Computed values

Q: What does DFT-r2SCAN give for thorium monotelluride (I41md)?
A: The volume is 32.2 Å³ per atom.
In the lab, ThTe (Pm-3m) shows a volume of 27.96 Å³/atom (diffraction).